First-principles data

Compound  Symmetry  System  Method  Remark  Result  measured
Co₃V  P6₃/mmc  (0001) slab, 12.0 Å slab  r2SCAN  doubtful  surface energy σ 1.93 J m-2  -
Al₂AgAu₂Mg  P3̄m1  (101̄0) slab, 11.6 Å slab  HSE06  -  electron work function 4.76 eV  -
Zn₄AgSr₅  P4/mmm  (101) slab, 14.9 Å slab  HSE06  -  theoretical band gap E_g 0.00 eV  -
Ag₄Pd₄Mg  I4/mmm  -  EAM (force field)  -  atomic volume 16.4 Å³/atom  -
SnSi₂Ge₃  Cc  Bi_Sn, 1 out of 6  r2SCAN  -  unit-cell parameter a 7.032 angstrom; b lattice parameter 12.26 angstrom; c-axis lattice parameter 6.998 angstrom; average bond length at the dopant site (4 nearest neighbors) 2.747 angstrom; relative change in volume per atom 1.102 %  -
KCl₃  P1̄  -  GLLB-SC  -  theoretical lowest direct band-gap energy E_dir 4.342 eV  -
In2TeS  Pmn21  (110) surface, 15.6 Å film  PBEsol  -  electron affinity χ 4.28 eV  -
Ir4Bi3SbSe4  R3  -  r2SCAN  -  atomic volume 21.0 Å³/atom  -
CaSrSi  F4̄3m  (110) slab, 12.9 Å slab  rSCAN  -  theoretical band gap E_g 0.44 eV  -
Mo6BiSe8  R-3  Br substituting for Se (4-fold site), 1 in 16  r2SCAN  doubtful: the cells may differ in a second way, such as a distortion that only some of them made, so their differences needn't come from the stated change  N(E) within ~0.4 eV of E_F 0.312 states/eV per atom  -
Ru₆ZrP₄  P6̄m2  -  AM05  -  N(E) within ~0.4 eV of E_F 0.392 states/eV per atom  -
Zn₃Cd₂MgSe₆  Cm  neutral Zn_Cd (site 1 of 2), 36-atom cell, μ_i = μ_i(pure element)  LDA  doubtful: it includes the strain energy of another functional's geometry  energy of formation -0.16 eV  -
WCa₃N₃  P6₃/m  (0001) slab, 5.0 Å slab  HSE06  -  N(E) within ~0.2 eV of E_F 0.627 states/eV per atom  -
ordered Cd₀.₅Zn₀.₅Se  Pmn2₁  (100) slab, 6.2 Å slab  r2SCAN  -  electron affinity χ 3.74 eV  -
Cu2GaAlTe4  I-4  Sn substituting for Al, 1 in 4  r²SCAN+D3(BJ)  -  theoretical largest eigenvalue gap in the neighborhood of the Fermi level 0.207 eV; theoretical electronic gap between occupied and empty levels 0.000 eV  Cu2GaAlTe4 (alloy, I-42d): band gap = 1.65 eV (film, optical absorption)
SnS2  I-42d  Bi substituting for Sn, 1 in 10  evGW@r²SCAN  -  theoretical electronic gap between occupied and empty levels 1.552 eV  -
AgYMg₂  Cmcm  neutral Bᵢ, 32-atom cell, μ_i = μ_i(pure element)  PBEsol  -  energy of formation 1.02 eV  -
ordered Ca₃Sn₀.₂₅Si₀.₇₅O  Pm  -  r2SCAN  -  density 2.916 g/cm^3; mean NN distance 2.536 angstrom; unit-cell parameter a 6.700 angstrom; b lattice parameter 9.477 angstrom; c-axis lattice parameter 6.708 angstrom; β (conventional cell) 90.07 deg  -
TaTiO₄  P2/c  (001) slab, 5.0 Å slab  optB88-vdW  doubtful  electron work function 4.44 eV  -
ordered GaP₀.₇₅As₀.₂₅  Pm  Al_Ga (site 1 of 4), 1 out of 16  r2SCAN  -  substitutional energy -0.15 eV  -
Mg₂CaS₃  P3̄m1  -  N12  -  harmonic average of the effective mass of holes over crystal directions 0.553 m_e; Hill-averaged shear modulus G_H 47.46 GPa; VRH Young's modulus 117.0 GPa; C11 133.3 GPa; C12 42.83 GPa  -
GdSeO₃Cl  Pnma  (010) slab, 7.0 Å slab  HSE06  -  theoretical band gap E_g 5.82 eV  -
ordered AlP₀.₈As₀.₂  Cm  neutral Fᵢ, 50-atom cell, μ_i = μ_i(pure element)  PBEsol  -  energy of formation -2.17 eV  -
SnPd₅  R32  -  TM  -  heat of formation -0.40 eV atom⁻¹  -